First-principles data

HSE06@PBE run on monoclinic Ba2BiTaO6 finished: theoretical band gap = 3.7 eV [measured: Ba2BiTaO6 (R-3): band gap 3.2 eV (film, 40 nm, optical absorption)]
PBE+D3(BJ) run on Zn4S3O [Cm] finished: hole mass (harmonic mean over directions) = 0.394 m_e
PET-OMAD-S (machine-learned potential) run on ordered Mg0.5Cd0.5GeO3 [R3] finished: bulk modulus = 164 GPa
MACE-MPA-0 (machine-learned potential) run on Mg3ZnO4 [C2/m] finished: energy of formation = -2.5 eV per atom
GLLB-SC run on rhombohedral BaTiO3 [R3m], -1.2% uniaxial strain along [1-100] finished: theoretical band gap = 4.5 eV [measured: unstrained BaTiO3 (tetragonal, P4mm): band gap 3.3 eV]
DFT (r2SCAN) run on NiAs2O4 [P42/mbc] finished: largest spin moment on one atom = 1.680 μB
DFT (PBEsol) run on CZTSe [I-42m], -3% uniaxial strain along [001] finished: theoretical band gap = 0.0 eV [measured: unstrained Cu2ZnSnSe4 (I-4): band gap 0.98 eV (powder, diffuse reflectance)]
DFT (r2SCAN) run on Heusler TiCo2Sn finished: lowest optical phonon at the zone centre (negative if imaginary) = 211.9 cm⁻¹
rev-vdW-DF2 run on PtReS4 [P2/m], on the lattice of PtReSe4 finished: density of states within about 0.2 eV of the Fermi level = 0.597 states/eV per atom
DFT (PBEsol) run on HfTi4Nb2N7 [R3m], on the lattice of HfTi4V2N7 finished: density of states within about 0.4 eV of the Fermi level = 0.376 states/eV per atom
DFT (r2SCAN) run on tungsten disulfide, free-standing 2D crystal, +2% biaxial strain in its plane finished: energy relative to the unstrained cell = 13.09 meV/atom, mean in-plane stress, positive in tension = 3.561 N/m
DFT (r2SCAN) run on pyrochlore indium germanate, +3.6% biaxial strain in the (001) plane finished: density = 6.633 g/cm³, mean distance to the nearest neighbour = 1.977 Å, shortest distance from In to its first shell of neighbours = 2.148 Å, longest distance from In to its first shell of neighbours = 2.148 Å, strain normal to the (001) plane = -2.115 %
DFT (PBEsol) run on niobium diselenide, free-standing 2D crystal finished: density of states within about 0.2 eV of the Fermi level = 0.901 states/eV per atom
DFT (PBEsol) run on stannite-type Cu2HgSnSe4 finished: melting point = 709.5 K [measured: melting point 983 K]
DFT (PBEsol) run on VTaCSi [R3m] finished: density of states within about 0.2 eV of the Fermi level = 0.861 states/eV per atom, mean Fermi velocity = 3.606 10⁵ m/s
DFT (LDA) run on CoNi2Si6 [Immm], -2% uniaxial strain along [010] finished: theoretical band gap = 0.0 eV